We ran r²SCAN on WAlYSe6 [#149] and found that its average volume per atom is 24.7 Å³ per atom. When WTa [#65] is calculated with HSE06, the average volume per atom is 16.8 Å³ per atom. When Zn4AuCuLa2Ge2 [#38] is calculated with HISS, the average volume per atom is 19.7 Å³ per atom. We ran PBEsol on Al2Si2S5O [#8] and found that its average volume per atom is 17.4 Å³ per atom. When GaScS3 [#11] is calculated with SCAN+rVV10, the average volume per atom is 22.6 Å³ per atom. We ran r²SCAN+rVV10 on Ti2LaSrO6 [#121] and found that its average volume per atom is 11.9 Å³ per atom. When In2AlP2As [I-4m2] (-0.8% biaxial strain in the (001) plane) is calculated with LDA, the average volume per atom is 24.0 Å³ per atom. When Hg2ZnCdSTe3 [#38] is calculated with vdW-DF2, the average volume per atom is 35.3 Å³ per atom. When Sb4AlNAs4 [I-4] (+0.5% uniaxial strain along [110]) is calculated with r²SCAN, the average volume per atom is 25.0 Å³ per atom. When SrBa2As2 [#164] is calculated with PET-MAD-S 1.6 (machine-learned potential), the average volume per atom is 36.7 Å³ per atom. We ran r²SCAN on Sn2Rh [#140] and found that its average volume per atom is 19.7 Å³ per atom. In the lab, Sn2Rh (I4/mcm) shows a volume of 19.25 Å³/atom (diffraction). When MgSrAu2Zn2 [P-3m1] is calculated with LDA, the average volume per atom is 19.9 Å³ per atom. We ran HSEsol on Li3BiSe4 [Cmmm] and found that its average volume per atom is 20.2 Å³ per atom. When GaRu2Mn [#166] is calculated with PBEsol, the average volume per atom is 12.9 Å³ per atom. We ran PET-MAD-S 1.6 (machine-learned potential) on Al2AgLiSe3Te [#1] and found that its average volume per atom is 25.4 Å³ per atom. We ran OFR2 on ZrAg2P2 [#164] and found that its average volume per atom is 18.1 Å³ per atom. When PbTi2 [#63] is calculated with PBEsol, the average volume per atom is 18.5 Å³ per atom. We ran PBEsol on V3NbTa2AsP5 [#8] and found that its average volume per atom is 14.5 Å³ per atom. We ran PBEsol on Bi4Y4Gd3La [#12] and found that its average volume per atom is 28.7 Å³ per atom. We ran PET-OMAD-S (machine-learned potential) on ScMgS2 [#166] and found that its average volume per atom is 17.3 Å³ per atom. When AlGa2As3 [#119] (under 0.5 GPa pressure) is calculated with PET-OMat-S+D3(BJ) (machine-learned potential), the average volume per atom is 22.7 Å³ per atom. When B1 zinc oxide (-1.5% axial strain in the [111] direction) is calculated with PBEsol+D4, the average volume per atom is 9.5 Å³ per atom. As measured, unstrained ZnO (P63mc) has a volume of 11.90 Å³/atom (298 K, diffraction). When GaIn3As3Sb [#6] is calculated with PBEsol, the average volume per atom is 28.3 Å³ per atom. When Pb2C [#119] is calculated with r²SCAN, the average volume per atom is 25.0 Å³ per atom.